Formula	Space group	Functional	Remark	Result	measured
Na4Br3F	Pm-3m	PBE	-	Hill shear modulus 12.63 GPa; Hill Young's modulus E_H 31.70 GPa; highest Gamma-point phonon wavenumber of the calculated cell 182.5 cm-1; VRH Poisson's ratio 0.255; aggregate compressional wave velocity V_P 3.609 km/s; polycrystalline transverse sound velocity 2.071 km/s	-
TaAl12	Im-3	PET-OMat-S (machine-learned potential)	-	Hill shear modulus 35.07 GPa; Hill Young's modulus E_H 92.24 GPa; elastic tensor component C11 136.4 GPa; elastic tensor component C12 56.47 GPa; elastic tensor component C44 32.14 GPa; VRH Poisson's ratio 0.315	-
Cd2Zn3S3Te2	R3m	PBEsol	-	Hill shear modulus 16.75 GPa; Hill Young's modulus E_H 45.70 GPa; elastic tensor component C11 75.15 GPa; elastic tensor component C12 49.93 GPa; elastic tensor component C13 37.47 GPa; elastic tensor component C33 106.6 GPa	-
Al5P4As	I-4	PET-OMAD-S+D3(BJ) (machine-learned potential)	-	Hill shear modulus 40.88 GPa; Hill Young's modulus E_H 105.5 GPa; elastic tensor component C11 129.6 GPa; elastic tensor component C12 56.33 GPa; elastic tensor component C13 66.27 GPa; elastic tensor component C33 120.1 GPa	-
ferroelectric LiNbO3	R3c	PBEsol	-	Hill shear modulus 67.22 GPa; Hill Young's modulus E_H 169.1 GPa; elastic tensor component C11 202.4 GPa; elastic tensor component C12 61.29 GPa; elastic tensor component C13 71.56 GPa; elastic tensor component C33 237.3 GPa	shear modulus = 68 GPa, Young's modulus = 170 GPa, C11 = 203 GPa (single crystal, constant field), C12 = 55 GPa (single crystal, 298 K), C13 = 74.9 GPa (single crystal, congruent composition), C33 = 245 GPa (trigonal, single crystal, 298 K)
Li4As3PSe8	Cm	PET-OMat-S (machine-learned potential)	-	Hill shear modulus 13.80 GPa; Hill Young's modulus E_H 33.29 GPa; highest Gamma-point phonon wavenumber of the calculated cell 382.4 cm-1; energy relative to the composition-weighted average of LiAsSe2 and LiPSe2 in their C2/m forms 0.379 meV/atom; VRH Poisson's ratio 0.206; aggregate compressional wave velocity V_P 2.967 km/s	-
In2Ga4As3N3	Cm	PET-OMat-S (machine-learned potential)	-	Hill shear modulus 41.32 GPa; Hill Young's modulus E_H 106.2 GPa; highest Gamma-point phonon wavenumber of the calculated cell 542.9 cm-1; energy relative to the composition-weighted average of InGa2N3 and InGa2As3 in their Cmc21 forms 184.8 meV/atom; VRH Poisson's ratio 0.285; empirical Vickers hardness estimate 6.239 GPa	-
MgZn2Cd3O6	P3m1	MACE-MPA-0 (machine-learned potential)	-	Hill shear modulus 27.77 GPa; Hill Young's modulus E_H 76.31 GPa; elastic tensor component C11 134.8 GPa; elastic tensor component C12 76.77 GPa; elastic tensor component C13 78.80 GPa; elastic tensor component C33 180.4 GPa	-
zinc-blende CdSe	F-43m	PET-OMAD-S+D3(BJ) (machine-learned potential)	-	Hill shear modulus 13.61 GPa; Hill Young's modulus E_H 37.77 GPa; elastic tensor component C11 66.12 GPa; elastic tensor component C12 51.42 GPa; elastic tensor component C44 20.53 GPa; VRH Poisson's ratio 0.388	CdSe (F-43m): Young's modulus = 53 GPa (film, on GaSb (211)B substrate, nanoindentation); CdSe (P63mc): shear modulus = 15.29 GPa (polycrystal, 295 K, from pulse-echo speeds of sound), Poisson's ratio = 0.37
Al7GaTe3Se3S2	Pm	PET-OMAD-S+D3(BJ) (machine-learned potential)	-	Hill shear modulus 14.79 GPa; Hill Young's modulus E_H 38.74 GPa; highest Gamma-point phonon wavenumber of the calculated cell 449.1 cm-1; energy relative to the composition-weighted average of Ga8Te3Se3S2 and Al8Te3Se3S2 in their Pm forms -6.171 meV/atom; VRH Poisson's ratio 0.310	-
Zn2Cd3S3Se2	Cm	Stillinger-Weber (force field)	-	Hill shear modulus 35.62 GPa; Hill Young's modulus E_H 90.39 GPa; highest Gamma-point phonon wavenumber of the calculated cell 429.5 cm-1; energy relative to the composition-weighted average of Cd5S3Se2 and Zn5S3Se2 in their Cm forms 13.81 meV/atom	-
B1 NaCl	-	TPSS	-	Hill shear modulus 13.75 GPa; Hill Young's modulus E_H 33.94 GPa; elastic tensor component C11 44.33 GPa; elastic tensor component C12 9.73 GPa; elastic tensor component C44 11.79 GPa; VRH Poisson's ratio 0.234	shear modulus = 14.6 GPa, Young's modulus = 39 GPa, C11 = 48.7 GPa (halite, single crystal), C12 = 12.9 GPa (rock salt, single crystal, bending and torsion), C44 = 12.6 GPa (rocksalt, single crystal, adiabatic), Poisson's ratio = 0.255 (isotropic average of measured elastic constants)
MoAg	P21/m	MACE-MPA-0 (machine-learned potential)	-	Hill shear modulus 47.86 GPa; Hill Young's modulus E_H 128.6 GPa; VRH Poisson's ratio 0.343; aggregate compressional wave velocity V_P 4.469 km/s; polycrystalline transverse sound velocity 2.185 km/s; Θ_D (elastic) 284.8 K	-
NaLiTaNbO6	R3	r2SCAN	-	Hill shear modulus 41.32 GPa; Hill Young's modulus E_H 107.2 GPa; elastic tensor component C11 222.8 GPa; elastic tensor component C12 116.4 GPa; elastic tensor component C13 24.19 GPa; elastic tensor component C33 108.5 GPa	-
zinc-blende HgTe	-	AM05	doubtful	Hill shear modulus 11.12 GPa; Hill Young's modulus E_H 30.45 GPa; elastic tensor component C11 47.04 GPa; elastic tensor component C12 34.84 GPa; elastic tensor component C44 16.60 GPa; VRH Poisson's ratio 0.370	shear modulus = 14.7 GPa, Young's modulus = 39.4 GPa (290 K, Hill average from single-crystal stiffnesses), C11 = 54.8 GPa (zincblende, 290 K), C12 = 38.1 GPa (zincblende, 290 K), C44 = 20.4 GPa (single crystal, 290 K), Poisson's ratio = 0.344 (isotropic average of measured elastic constants)
CdAlInO4	Imma	MACE-MPA-0 (machine-learned potential)	-	Hill shear modulus 56.22 GPa; Hill Young's modulus E_H 148.9 GPa; highest Gamma-point phonon wavenumber of the calculated cell 628.0 cm-1; energy relative to the composition-weighted average of CdIn2O4 and CdAl2O4 in their Fd-3m forms 32.95 meV/atom; VRH Poisson's ratio 0.325; aggregate compressional wave velocity V_P 5.996 km/s	-